Simulation summary

crystal & symmetry & system & method & remark & result & lab value \\
\hline
fluorite MgF2 & - & - & rSCAN & - & cell volume per atom 9.8 A^3/atom & MgF2 (P42/mnm): volume = 10.87 Å³/atom (diffraction) \\
HfGeO4 & I41/a & at 5 GPa & r²SCAN & - & cell volume per atom 10.1 A^3/atom & HfGeO4 (I41/a) at ambient pressure: volume = 10.34 Å³/atom (diffraction) \\
Sc2YAlO6 & P-6m2, #187 & - & LDA & doubtful & hole effective mass mh* harmonically averaged over directions 2.528 m_0 & - \\
GeHgSTe & P4/mmm, #123 & - & PET-MAD-S 1.6 (machine-learned potential) & without LO-TO splitting & top zone-centre optical mode 159 cm-1 & - \\
Pb7SSe3Te3 & Cm & - & r²SCAN & - & formation enthalpy -0.58 eV per atom & - \\
ZrSSe & - & two-dimensional (2D) nanosheet, biaxial strain ε∥ = +1.6% & GGA-PBEsol & - & average electron effective mass 0.45 m_0 & - \\
diamond-cubic Ge & Fd-3m & - & WC & - & B0 68 GPa & bulk modulus = 77.2 GPa (isothermal) \\
CuW2O6 & Fm-3m, #225 & - & PET-OMAD-S (machine-learned potential) & without LO-TO splitting & top zone-centre optical mode 991 cm-1 & - \\
gamma-TeO2 & P212121 & +2% biaxial strain in the (100) plane, other dimensions held & GGA-PBE & - & hole effective mass mh* harmonically averaged over directions 3.485 m_0; strain energy 1.103 meV atom⁻¹; average in-plane stress (tensile positive) 0.763 GPa & - \\
β-Ti3Au & - & +1% (001) biaxial strain & r²SCAN & - & cell volume per atom 16.7 A^3/atom & unstrained Ti3Au (Pm-3n): volume = 16.54 Å³/atom (diffraction) \\
Ge2As2Te5 & P-3m1, #164 & (0001)-plane biaxial strain: +2.4%, cell clamped out of plane & r²SCAN+rVV10 & - & average electron effective mass 0.07 m_0 & - \\
Cs2AgGaCl6 & P-3m1, #164 & +1.6% [0001] uniaxial strain & SCAN & doubtful & hole effective mass mh* harmonically averaged over directions 4.886 m_0 & - \\